- Sr₂CuInO₃S in #129: M06-SX calculated band gap 2.37 eV [observed: band gap = 2.29 eV (powder, diffuse reflectance)]
- LiCrSe2 in R-3m: HSE03 calculated band gap 1.15 eV